CsCl-type NiAl (-1.6% (110) biaxial strain) was studied in PET-MAD-S 1.6 (machine-learned potential), where its lowest optical phonon at the zone centre (negative if imaginary) equals 302.1 cm⁻¹. Within LDA, SnS in Cmce is found to have an electron effective mass of 0.16 electron masses. As measured, SnS (Pnma) has an electron mass of 0.45 m_e (density-of-states, approximate). WVS4 in P-3m1, no. 164 (-2% (0001) biaxial strain) was studied in PBE+D3(BJ), where its magnetic moment equals 0.11 μB per atom. zinc-blende AlAs in F-43m (+3% uniaxial strain along [001]) was studied in PBE, where its lowest optical phonon at the zone centre (negative if imaginary) equals 340.4 cm⁻¹ and its mean electronic relative permittivity equals 9.719. Measurements on unstrained AlAs (zincblende, F-43m) find an electronic permittivity of 8.16. Within PBE, MnCuCd2 in P4/mmm, no. 123 (+2.4% (001) biaxial strain) is found to have a volume of 17.3 Å³ per atom. antifluorite Mg2Sn in Fm-3m was studied in r2SCAN+SOC, where its volume equals 25.8 Å³ per atom. In the lab, it shows a volume of 25.73 Å³/atom (diffraction). Within PBEsol, CuPt-ordered InGaSb2 in R3m is found to have an energy relative to the P-4m2 order of 5.677 meV/atom. KScTi2O6 in I-42m, no. 121 was studied in PBEsol, where its hole mass (harmonic mean over directions) equals 1.048 m_e. MgCdPb2O4 in Pm, no. 6 was studied in r2SCAN (remark: doubtful), where its hole mass (harmonic mean over directions) equals 2.571 m_e. diamond (C) (-3% [001] uniaxial strain, lateral dimensions fixed) was studied in LCBOP (force field), where its lowest optical phonon at the zone centre (negative if imaginary) equals 952.8 cm⁻¹. MoVS4 in P-6m2, no. 187 (+2% uniaxial deformation along [1-100]) was studied in PBE+D3(BJ), where its lattice constant a equals 3.187 Å, its lattice constant c equals 11.79 Å, its density equals 4.462 g/cm³, its mean distance to the nearest neighbour equals 2.370 Å, its shortest distance from V to its first shell of neighbours equals 2.343 Å and its longest distance from V to its first shell of neighbours equals 2.359 Å. In2CO in P-6m2, no. 187 was studied in LDA, where its density of states within about 0.2 eV of the Fermi level equals 0.124 states/eV per atom. RhIrO4 in Pmn21, no. 31 (+2.25% uniaxial deformation along [100]) was studied in PBEsol, where its density of states within about 0.4 eV of the Fermi level equals 0.516 states/eV per atom, its energy relative to the unstrained cell equals 7.646 meV/atom and its uniaxial stress, positive in tension equals 10.73 GPa. Hf2Zr2C3N in R-3m, no. 166 (-1.2% (0001) biaxial strain) was studied in SevenNet-l3i5 (machine-learned potential), where its energy relative to the unstrained cell equals 5.439 meV/atom and its mean in-plane stress, positive in tension equals -5.811 GPa. Within LDA, Hf2ZrNb3N6 in P3m1, no. 156 (biaxially strained by +2% in the (0001) plane, cell otherwise fixed) is found to have a calculated band gap of 0.00 eV. 6H-SiC in P63mc was studied in PBE, where its hole mass (harmonic mean over directions) equals 0.635 m_e. Experiment gives it a hole mass of 1 m_e (6H, single overall value).